compound, symmetry, system, functional, remark, result, experiment
rock-salt tantalum monocarbide, Fm-3m, -, MS2, -, density of states within about 0.2 eV of the Fermi energy 0.308 states/eV per atom; mean Fermi velocity ⟨v_F⟩ 9.778 10⁵ m/s, -
RhNiCuAl, P4mm, -, SCAN, -, density of states within about 0.2 eV of the Fermi energy 0.668 states/eV per atom; mean Fermi velocity ⟨v_F⟩ 3.125 10⁵ m/s, -
Sn2ScSrSi2, Amm2, -, DFT (PBE), -, density of states within about 0.2 eV of the Fermi energy 0.431 states/eV per atom, -
GeGa2Se2Te2, I-4m2, -, DFT (r2SCAN), -, density of states within about 0.2 eV of the Fermi energy 0.356 states/eV per atom, -
Ni2RuSi6, P-3m1, +1.6% equibiaxial strain in (0001), DFT-LDA, -, density of states within about 0.2 eV of the Fermi energy 0.274 states/eV per atom, -
Ca2MoFeSi2, P-4m2, at 6 GPa, optB88-vdW, -, density of states within about 0.2 eV of the Fermi energy 0.703 states/eV per atom; DOS spin polarization near E_F 27.13 %; largest atomic spin magnetic moment 1.988 Bohr magnetons, -
MgAl, R-3m, -, DFT (r2SCAN), -, density of states within about 0.2 eV of the Fermi energy 0.380 states/eV per atom; mean Fermi velocity ⟨v_F⟩ 12.45 10⁵ m/s, -
CoRhRuTa, Pmmm, uniaxially strained by +3% along [010], DFT (r2SCAN), -, density of states within about 0.2 eV of the Fermi energy 0.833 states/eV per atom; mean Fermi velocity ⟨v_F⟩ 3.944 10⁵ m/s, -
LiGaSTe, P3m1, -, DFT-LDA, -, density of states within about 0.2 eV of the Fermi energy 0.254 states/eV per atom; mean Fermi velocity ⟨v_F⟩ 4.919 10⁵ m/s, -
hexagonal Sb2Te, -, +1% equibiaxial strain in (0001), DFT (PBEsol), doubtful, density of states within about 0.2 eV of the Fermi energy 0.078 states/eV per atom, -
niobium metal, -, -, r²SCAN+D3(BJ), -, density of states within about 0.2 eV of the Fermi energy 1.419 states/eV per atom; mean Fermi velocity ⟨v_F⟩ 5.974 10⁵ m/s, -
WC-type NbN, P-6m2, -, DFT (r2SCAN), -, density of states within about 0.2 eV of the Fermi energy 0.091 states/eV per atom, -
In5N2P3, Cm, -, DFT (r2SCAN), -, density of states within about 0.2 eV of the Fermi energy 0.071 states/eV per atom, -
ordered W0.5Mo0.5O3, P4/mmm, -, DFT (PBE), doubtful, density of states within about 0.2 eV of the Fermi energy 0.121 states/eV per atom, -
α-MoB2, P6/mmm, -, DFT (PBE), -, density of states within about 0.2 eV of the Fermi energy 0.498 states/eV per atom; mean Fermi velocity ⟨v_F⟩ 6.407 10⁵ m/s; energy difference ΔE with respect to the P63/mmc phase 149.6 meV per atom, -
BaSrIrO4, I4mm, +4.5% shear strain between [110] and [001], DFT (PBEsol), -, density of states within about 0.2 eV of the Fermi energy 0.534 states/eV per atom; strain-induced change in total energy 4.754 meV per atom; shear stress 2.355 GPa, -
PdCo, P-3m1, -, DFT (PBE), -, density of states within about 0.2 eV of the Fermi energy 1.220 states/eV per atom; DOS spin polarization near E_F -59.56 %; largest atomic spin magnetic moment 1.886 Bohr magnetons, "Co0.5Pd0.5 (alloy, Fm-3m): ordered moment = 1.97 μB (for Co, magnetic diffuse neutron scattering)"
HfVRe, Imma, +2% uniaxial strain along [100], DFT (PBEsol), -, density of states within about 0.2 eV of the Fermi energy 0.515 states/eV per atom; strain-induced change in total energy 4.085 meV per atom; uniaxial normal stress (compression negative) 4.179 GPa, -
Bi2Sn3, P-3m1, cell parameters taken from Pb3Bi2, DFT (r2SCAN), doubtful, density of states within about 0.2 eV of the Fermi energy 0.420 states/eV per atom, -
ordered Hf0.25Zr0.75N, C2/m, "uniaxially strained by +2.4% along [010], zero transverse strain", DFT (PBEsol), -, density of states within about 0.2 eV of the Fermi energy 0.318 states/eV per atom; strain-induced change in total energy 9.446 meV per atom; uniaxial normal stress (compression negative) 10.75 GPa, -
AlSn2, I4/mmm, uniaxially strained by -3% along [110], DFT (PBE), -, density of states within about 0.2 eV of the Fermi energy 0.533 states/eV per atom; uniaxial normal stress (compression negative) 0.325 GPa, -
Nb3SrS6, R3m, -, DFT (PBE), -, density of states within about 0.2 eV of the Fermi energy 0.754 states/eV per atom, -
diindium tritelluride, -, "two-dimensional structure, biaxial in-plane strain ε = +1.5%", DFT (PBE), -, "density of states within about 0.2 eV of the Fermi energy 0.403 states/eV per atom; strain-induced change in total energy 3.262 meV per atom; average in-plane stress σ_2D (+ tensile, − compressive) 1.114 N/m", -
Ni2PtZrSi4, Pm, -, DFT (PBEsol), -, density of states within about 0.2 eV of the Fermi energy 0.371 states/eV per atom, -
MnCoSb2As2, Pm, -, DFT (PBE), -, density of states within about 0.2 eV of the Fermi energy 0.443 states/eV per atom; DOS spin polarization near E_F -35.48 %; largest atomic spin magnetic moment 2.290 Bohr magnetons, -
BaSrHfNbO6, F-43m, -, DFT (PBEsol), -, density of states within about 0.2 eV of the Fermi energy 0.215 states/eV per atom, -
KNaVF6, F-43m, -, rSCAN, "doubtful: the run may have ended in a false, metastable or unconverged electronic or spin state", density of states within about 0.2 eV of the Fermi energy 0.824 states/eV per atom; DOS spin polarization near E_F 100 %; largest atomic spin magnetic moment 0.992 Bohr magnetons, -
simple cubic arsenic, -, -, LDA (VWN), doubtful, density of states within about 0.2 eV of the Fermi energy 0.406 states/eV per atom, -
RuBiO3, R3m, -, DFT (PBE), -, density of states within about 0.2 eV of the Fermi energy 0.577 states/eV per atom; DOS spin polarization near E_F 1.21 %; largest atomic spin magnetic moment 0.220 Bohr magnetons, -
WHf3C4, Pm-3m, -, DFT (PBEsol), -, density of states within about 0.2 eV of the Fermi energy 0.295 states/eV per atom, -
MgAg4Cd2Sn, R-3m, -, DFT-LDA, -, density of states within about 0.2 eV of the Fermi energy 0.241 states/eV per atom, -
PbGaCu6, Pmm2, "uniaxially strained by -3% along [100], zero transverse strain", DFT (PBEsol), -, density of states within about 0.2 eV of the Fermi energy 0.285 states/eV per atom; strain-induced change in total energy 8.421 meV per atom; uniaxial normal stress (compression negative) -6.743 GPa, -